InAu3O6 (space group P-1)
functional: r2SCAN meta-GGA
modulus of rigidity (Hill average): 40.32 GPa
E_VRH: 108.5 GPa
Voigt-Reuss-Hill Poisson ratio ν_VRH: 0.345
longitudinal wave velocity of the polycrystalline aggregate: 4.193 km/s
polycrystalline shear wave velocity: 2.039 km/s

double perovskite Ba2MnWO6
functional: DFT (PBEsol)
remark: not the ground state
modulus of rigidity (Hill average): 51.66 GPa
E_VRH: 134.8 GPa
elastic stiffness c11: 153.9 GPa
elastic stiffness c12: 95.66 GPa
elastic stiffness c44: 75.78 GPa
maximum spin magnetic moment on a single atom: 4.327 Bohr magnetons
experiment: ordered moment 4.5 μB (cubic double perovskite, for Mn, 2 K, neutron powder diffraction)

SnPtSSe3 (space group Pm)
functional: rVV10
modulus of rigidity (Hill average): 24.24 GPa
E_VRH: 61.52 GPa
Voigt-Reuss-Hill Poisson ratio ν_VRH: 0.269

Co2AgCu3Al2 (space group R3m)
functional: SevenNet-l3i5 (machine-learned potential)
modulus of rigidity (Hill average): 26.22 GPa
E_VRH: 73.47 GPa
elastic stiffness c11: 213.7 GPa
elastic stiffness c12: 95.74 GPa
elastic stiffness c13: 81.02 GPa
elastic stiffness c33: 176.4 GPa

Al4SiO4 (space group Cmc21)
functional: SevenNet-l3i5 (machine-learned potential)
modulus of rigidity (Hill average): 19.92 GPa
E_VRH: 54.63 GPa
Voigt-Reuss-Hill Poisson ratio ν_VRH: 0.371
longitudinal wave velocity of the polycrystalline aggregate: 6.479 km/s
polycrystalline shear wave velocity: 2.930 km/s
Debye temperature (elastic): 391.1 K

In3Ag2Co2Sb3 (space group P3m1), in the unit cell of In3Cu2Co2Sb3
functional: PET-OMat-S (machine-learned potential)
modulus of rigidity (Hill average): 28.23 GPa
E_VRH: 77.87 GPa
elastic stiffness c11: 136.5 GPa
elastic stiffness c12: 97.92 GPa
elastic stiffness c13: 89.20 GPa
elastic stiffness c33: 140.1 GPa

ZrPdGe (space group Pnma)
functional: PET-OMAD-S (machine-learned potential)
modulus of rigidity (Hill average): 77.43 GPa
E_VRH: 197.9 GPa
Voigt-Reuss-Hill Poisson ratio ν_VRH: 0.278
longitudinal wave velocity of the polycrystalline aggregate: 5.305 km/s
polycrystalline shear wave velocity: 2.942 km/s
Debye temperature (elastic): 381.5 K

HfV3Ga2C2 (space group P3m1)
functional: PET-OMAD-S (machine-learned potential)
modulus of rigidity (Hill average): 107.5 GPa
E_VRH: 263.0 GPa
elastic stiffness c11: 285.2 GPa
elastic stiffness c12: 79.61 GPa
elastic stiffness c13: 104.5 GPa
elastic stiffness c33: 277.0 GPa

HgZn3Se3Te (space group P3m1)
functional: DFT (PBEsol)
modulus of rigidity (Hill average): 20.55 GPa
E_VRH: 54.84 GPa
elastic stiffness c11: 80.69 GPa
elastic stiffness c12: 41.58 GPa
elastic stiffness c13: 36.15 GPa
elastic stiffness c33: 110.0 GPa

Ca2GeO4 (space group I4/mmm), 16 GPa
functional: r2SCAN meta-GGA
modulus of rigidity (Hill average): 117.5 GPa
E_VRH: 300.1 GPa
elastic stiffness c11: 392.6 GPa
elastic stiffness c12: 113.9 GPa
elastic stiffness c13: 148.8 GPa

Ti3Si (space group Pm-3n)
functional: PET-OMat-S (machine-learned potential)
modulus of rigidity (Hill average): 51.64 GPa
E_VRH: 135.4 GPa
elastic stiffness c11: 200.3 GPa
elastic stiffness c12: 79.16 GPa
elastic stiffness c44: 46.42 GPa
Voigt-Reuss-Hill Poisson ratio ν_VRH: 0.311

TlScF6 (space group R-3)
functional: DFT (PBEsol)
modulus of rigidity (Hill average): 16.32 GPa
E_VRH: 32.62 GPa
elastic stiffness c11: 29.60 GPa
elastic stiffness c12: -12.92 GPa
elastic stiffness c13: 11.20 GPa

Pt4In3Ga (space group I4/mmm)
functional: PET-OMAD-S (machine-learned potential)
remark: doubtful: this method may have relaxed the cell to another structure than the given one
modulus of rigidity (Hill average): 14.74 GPa
E_VRH: 42.85 GPa

In2Ga2Al3As7 (space group R3m)
functional: PET-OMat-S (machine-learned potential)
modulus of rigidity (Hill average): 33.14 GPa
E_VRH: 83.59 GPa
elastic stiffness c11: 107.2 GPa
elastic stiffness c12: 35.96 GPa
elastic stiffness c13: 29.99 GPa
elastic stiffness c33: 118.6 GPa

Fe5AlSi4 (space group P4/mmm)
functional: PET-OMat-S (machine-learned potential)
modulus of rigidity (Hill average): 126.3 GPa
E_VRH: 318.7 GPa
elastic stiffness c11: 413.8 GPa
elastic stiffness c12: 132.9 GPa
elastic stiffness c13: 127.7 GPa
elastic stiffness c33: 404.2 GPa

Ti3Co13 (space group P-6m2)
functional: EAM (force field)
modulus of rigidity (Hill average): 53.15 GPa
E_VRH: 143.6 GPa
elastic stiffness c11: 235.4 GPa
elastic stiffness c12: 140.6 GPa
elastic stiffness c13: 104.7 GPa
elastic stiffness c33: 276.2 GPa

TaNbC2 (space group Cm)
functional: PET-OMAD-S (machine-learned potential)
modulus of rigidity (Hill average): 147.5 GPa
E_VRH: 378.5 GPa
Voigt-Reuss-Hill Poisson ratio ν_VRH: 0.283
longitudinal wave velocity of the polycrystalline aggregate: 6.584 km/s
polycrystalline shear wave velocity: 3.620 km/s
Debye temperature (elastic): 540.4 K

Mn4GaTl (space group Cmmm)
functional: SevenNet-l3i5 (machine-learned potential)
remark: doubtful: it relaxed to a cell whose proportions differ from the given one's by over 8%
modulus of rigidity (Hill average): 39.98 GPa
E_VRH: 107.0 GPa
Voigt-Reuss-Hill Poisson ratio ν_VRH: 0.338
longitudinal wave velocity of the polycrystalline aggregate: 4.093 km/s
polycrystalline shear wave velocity: 2.025 km/s
Debye temperature (elastic): 280.6 K

FePt2Cd (space group P4/mmm)
functional: PET-OMat-S (machine-learned potential)
modulus of rigidity (Hill average): 55.81 GPa
E_VRH: 149.4 GPa
elastic stiffness c11: 227.6 GPa
elastic stiffness c12: 89.16 GPa
elastic stiffness c13: 134.2 GPa
elastic stiffness c33: 224.3 GPa

ZnSc2CSn (space group P4/mmm)
functional: MACE-MPA-0 (machine-learned potential)
modulus of rigidity (Hill average): 58.17 GPa
E_VRH: 141.8 GPa
elastic stiffness c11: 153.7 GPa
elastic stiffness c12: 41.51 GPa
elastic stiffness c13: 48.66 GPa
elastic stiffness c33: 173.1 GPa

Ba2GaBi2 (space group Cmc21)
functional: PET-MAD-S 1.6 (machine-learned potential)
modulus of rigidity (Hill average): 9.29 GPa
E_VRH: 24.94 GPa
Voigt-Reuss-Hill Poisson ratio ν_VRH: 0.342
longitudinal wave velocity of the polycrystalline aggregate: 2.481 km/s
polycrystalline shear wave velocity: 1.216 km/s
Debye temperature (elastic): 118.6 K

Y2CI2 (space group P-3m1)
functional: SevenNet-l3i5+D3(BJ) (machine-learned potential)
modulus of rigidity (Hill average): 19.34 GPa
E_VRH: 50.04 GPa
elastic stiffness c11: 97.34 GPa
elastic stiffness c12: 33.29 GPa
elastic stiffness c13: 15.64 GPa
elastic stiffness c33: 57.81 GPa

TaPd6Al (space group P4/mmm)
functional: EAM (force field)
modulus of rigidity (Hill average): 21.61 GPa
E_VRH: 61.85 GPa
elastic stiffness c11: 158.1 GPa
elastic stiffness c12: 156.6 GPa
elastic stiffness c13: 140.0 GPa
elastic stiffness c33: 163.4 GPa

MnCu2Sn (space group I4/mmm)
functional: MACE-MPA-0 (machine-learned potential)
remark: not the ground state
modulus of rigidity (Hill average): 37.72 GPa
E_VRH: 100.0 GPa
highest Gamma-point phonon wavenumber of the calculated cell: 202.5 cm-1
Voigt-Reuss-Hill Poisson ratio ν_VRH: 0.326
longitudinal wave velocity of the polycrystalline aggregate: 4.199 km/s
polycrystalline shear wave velocity: 2.133 km/s

KAgTlAlS4 (space group I-4)
functional: PET-OMat-S (machine-learned potential)
modulus of rigidity (Hill average): 8.36 GPa
E_VRH: 23.39 GPa
elastic stiffness c11: 56.57 GPa
elastic stiffness c12: 33.78 GPa
elastic stiffness c13: 34.52 GPa
elastic stiffness c33: 38.54 GPa

Rh5Ge (space group C2/m)
functional: PET-MAD-S 1.6 (machine-learned potential)
modulus of rigidity (Hill average): 76.67 GPa
E_VRH: 205.8 GPa
Voigt-Reuss-Hill Poisson ratio ν_VRH: 0.343
longitudinal wave velocity of the polycrystalline aggregate: 5.213 km/s
polycrystalline shear wave velocity: 2.551 km/s
Debye temperature (elastic): 355.7 K

Ta3RhFe2Al3 (space group P-62m)
functional: r2SCAN meta-GGA
modulus of rigidity (Hill average): 85.35 GPa
E_VRH: 225.3 GPa
elastic stiffness c11: 312.6 GPa
elastic stiffness c12: 154.6 GPa
elastic stiffness c13: 173.0 GPa
elastic stiffness c33: 252.9 GPa

IrSb (space group Fm-3m)
functional: PET-MAD-S 1.6 (machine-learned potential)
modulus of rigidity (Hill average): 33.86 GPa
E_VRH: 93.44 GPa
total energy with respect to the P63/mmc structure: 456.1 meV per atom
Voigt-Reuss-Hill Poisson ratio ν_VRH: 0.380
longitudinal wave velocity of the polycrystalline aggregate: 3.669 km/s
polycrystalline shear wave velocity: 1.615 km/s

Fe3Co3Pt2Ni2 (space group Pm)
functional: EAM (force field)
remark: doubtful: it relaxed to a cell whose proportions differ from the given one's by over 8%
modulus of rigidity (Hill average): 68.96 GPa
E_VRH: 186.3 GPa
Voigt-Reuss-Hill Poisson ratio ν_VRH: 0.351
longitudinal wave velocity of the polycrystalline aggregate: 4.937 km/s
polycrystalline shear wave velocity: 2.365 km/s
Debye temperature (elastic): 351.0 K

Li2MnGeSe4 (space group I-42m)
functional: r2SCAN meta-GGA
modulus of rigidity (Hill average): 15.94 GPa
E_VRH: 42.01 GPa
elastic stiffness c11: 56.25 GPa
elastic stiffness c12: 38.51 GPa
elastic stiffness c13: 28.54 GPa
elastic stiffness c33: 47.66 GPa

BeHgGe2As4 (space group I-42m)
functional: PET-MAD-S 1.6 (machine-learned potential)
modulus of rigidity (Hill average): 37.48 GPa
E_VRH: 94.59 GPa
elastic stiffness c11: 104.0 GPa
elastic stiffness c12: 48.89 GPa
elastic stiffness c13: 49.00 GPa
elastic stiffness c33: 94.79 GPa

CaRhFeAsP (space group Imm2)
functional: PET-OMat-S (machine-learned potential)
modulus of rigidity (Hill average): 40.05 GPa
E_VRH: 99.97 GPa
Voigt-Reuss-Hill Poisson ratio ν_VRH: 0.248
longitudinal wave velocity of the polycrystalline aggregate: 4.432 km/s
polycrystalline shear wave velocity: 2.565 km/s
Debye temperature (elastic): 332.1 K